DFT results

At the optB88-vdW+U level, nickel gallium sulfide (C2/m) (-1.5% uniaxial strain along [010]) shows a total magnetic moment per atom of 0.0 Bohr magnetons per atom. At the HSEsol level, the Ta-W-V compound Ta₄WV (P4/mmm) (remark: without LO-TO splitting) shows a highest optical phonon frequency at Γ of 226 1/cm. At the vdW-DF-C09 level, AgAuC₂Ir₂Lu₄ (I4/mmm) (+1.12% shear strain between [100] and [001]) shows a near-Fermi-level density of states (DOS, window half-width ≈ 0.2 eV) of 0.275 states/eV per atom. At the DFT (r2SCAN) level, the Ca-Co-Au compound Ca₂Co₃Au (R3̄m) (+2% biaxial strain in the (10-10) plane) shows a lattice constant c of 14.21 Å, a density of 7.149 g cm⁻³, a mean nearest-neighbor separation of 2.706 Å, a minimum first-shell coordination distance d_min of Co of 2.514 Å, a first-shell Co bond distance (max.) of 3.393 Å and an out-of-plane strain normal to (101̄0) of -1.329 %. At the DFT (r2SCAN) level, Al₅As₃In₂Sb₄ (R3m) (at 1 GPa) (remark: without LO-TO splitting) shows a highest optical phonon frequency at Γ of 375 1/cm. At the DFT (PBEsol) level, the zirconium niobium nitride Zr₃NbN₄ (Pm3̄m) shows a near-Fermi-level density of states (DOS, window half-width ≈ 0.4 eV) of 0.399 states/eV per atom and a highest Γ-point phonon frequency of the simulation cell of 521.9 1/cm. At the rVV10 level, the tungsten hafnium sulfide WHf₃S₈ (P6̄m2) shows a C33 of 47.26 GPa, a C44 of 5.96 GPa and a Poisson's ratio (Voigt–Reuss–Hill average) of 0.304. At the DFT (PBEsol) level, the magnesium tantalum carbide MgTa₂C (R3m) shows a bulk modulus B_0 of 150 GPa. According to DFT (PBEsol), the Ba-Pd-Pt-Ag compound BaPd₂Pt₂Ag (Imm2) has a volume of 19 Å^3/atom. According to PET-OMat-S (machine-learned potential), the Ta-Ag-Cu compound TaAgCu₂ (P4/mmm) has a C44 of 70.08 GPa, a Poisson's ratio (Voigt–Reuss–Hill average) of 0.362, a longitudinal wave velocity of the polycrystalline aggregate of 4.116 km s⁻¹, a S-wave velocity of the polycrystalline material of 1.917 km s⁻¹ and a Debye characteristic temperature from elastic data of 260.4 K. Experimentally, Fe (Im-3m) has a volume of 11.77 Å³/atom (300 K, diffraction). According to vdW-DF-cx, hcp iron has a volume of 10 Å^3/atom. According to SevenNet-l3i5 (machine-learned potential), AgBr₆Cs₂P (Fm3̄m) has a polycrystalline shear modulus in the Voigt-Reuss-Hill approximation of 9.40 GPa, a polycrystalline Young's modulus (Hill) of 24.98 GPa, a C11 of 38.54 GPa, a C12 of 17.22 GPa, a C44 of 8.64 GPa and a Poisson's ratio (Voigt–Reuss–Hill average) of 0.329. At the DFT (r2SCAN) level, MgLaNi2Zn2 (P-3m1) shows a lowest zone-center optical phonon frequency (negative if imaginary) of 71.43 1/cm. At the DFT (PBEsol) level, the Ba-Sr-Zn-Cd compound Ba₃SrZnCd (Amm2) shows a near-Fermi-level density of states (DOS, window half-width ≈ 0.4 eV) of 0.957 states/eV per atom, a polycrystalline shear modulus in the Voigt-Reuss-Hill approximation of 11.28 GPa, a polycrystalline Young's modulus (Hill) of 27.62 GPa, a highest Γ-point phonon frequency of the simulation cell of 106.1 1/cm, a ΔH_mix relative to Ba₄ZnCd (Cmmm) and Sr₄ZnCd (Cmmm) of 0.278 meV per atom and a Poisson's ratio (Voigt–Reuss–Hill average) of 0.224. At the r2SCAN+D3(BJ) level, BiS₂Sb₃Te₄ (Pm) shows a density of 6.280 g cm⁻³, a mean nearest-neighbor separation of 2.917 Å, a unit cell dimension a of 7.248 Å, a b of 4.176 Å, a lattice constant c of 10.32 Å and a β angle of the conventional unit cell of 103.5 degrees. At the DFT (r2SCAN) level, ordered Ag₅Si₀.₅Ge₀.₅ (Imm2) shows a formation energy of 0.1 eV/atom. According to hybrid DFT (HSE06), the Ru-Ir-Ni-Al compound RuIrNiAl₃ (P4mm) has a theoretical band gap of 0.0 eV. At the DFT (PBEsol) level, barium thioaluminate (I422) shows a volume of 25 Å^3/atom. According to PET-OMat-S (machine-learned potential), the beryllium mercury zinc sulfide Be₃Hg₂ZnS₆ (P3m1) (-3.6% biaxial strain in the (0001) plane, other dimensions held) has an energy relative to the unstrained structure of 23.17 meV per atom and an average in-plane stress (σ_xx + σ_yy)/2 (tensile > 0) of -5.734 GPa. According to optB86b-vdW, BaMg₂S₂Se (Immm) (remark: doubtful: it includes the strain energy of another functional's geometry) has a ΔH_mix relative to BaMg₂S₃ (Immm) and BaMg₂Se₃ (Immm) of -9.217 meV per atom. According to hybrid DFT (HSE06), the calcium lead fluoride Ca₃PbF₈ (Pm3̄m) (+1.6% biaxial strain in the (001) plane) has a theoretical band gap of 6.4 eV. At the DFT (r2SCAN) level, Sn4GePb3 (Pmm2) shows a formation energy of 0.1 eV/atom. At the DFT (LDA) level, the W-Mn-Pt compound WMn₂Pt (P4/mmm) (+1.6% uniaxial strain along [110], other dimensions held) shows a total magnetic moment per atom of 0.4 Bohr magnetons per atom. At the DFT (r2SCAN) level, the lanthanum iridium gallium nitride LaIrGaN (P4/nmm) shows a near-Fermi-level density of states (DOS, window half-width ≈ 0.2 eV) of 0.335 states/eV per atom.